Simulation summary

MVS run on carbon dioxide (#136) (remark: doubtful) finished: hole mass (harmonic mean over directions) = 3.101 m_e
HSE06 hybrid DFT run on Hf2SSeTe2 (#25), at a pressure of 0.5 GPa finished: theoretical band gap = 0.0 eV
HSE06 hybrid DFT run on Co4V3TaGe4 (#8) finished: density of states within about 0.4 eV of the Fermi level = 0.308 states/eV per atom
DFT-LDA run on LiMnAu2 (Fm-3m), spins tetrahedral (remark: doubtful) finished: energy relative to the parallel start = 13.87 meV per Mn atom
DFT (PBEsol) run on NbTa2SbO10 (#6), +1.5% (010) biaxial strain finished: volume = 17 Å³ per atom
sX-LDA run on vanadium pentoxide (#15), in the Ta2O5 lattice finished: theoretical band gap = 2.4 eV; vs measured: unstrained V2O5 (orthorhombic alpha-V2O5, Pmmn): optical gap 2.47 eV (powder, UV-Vis absorption)
r2SCAN+D3(BJ) run on HfTa2S2Se4 (P3m1) finished: volume = 23 Å³ per atom
SevenNet-0 (machine-learned potential) run on chromium disilicide (#70), shear strain of +1.12% between the [010] and [100] directions finished: energy relative to the unstrained cell = 0.345 meV/atom, shear stress = 0.837 GPa
MACE-MPA-0 (machine-learned potential) run on Pt3ReO6 (#65) finished: lowest optical phonon at the zone centre (negative if imaginary) = -179.2 cm⁻¹
MEAM (force field) run on Ni5Mn3 (#65), +2% [010] uniaxial strain (remark: doubtful: it relaxed to a cell whose proportions differ from the given one's by over 8%) finished: volume = 12 Å³ per atom
r2SCAN meta-GGA run on MgCaSb (#139), -1% [001] uniaxial strain finished: volume = 27 Å³ per atom
HSE06 hybrid DFT run on Ag6SrSi2 (#123) finished: formation energy = -0.1 eV per atom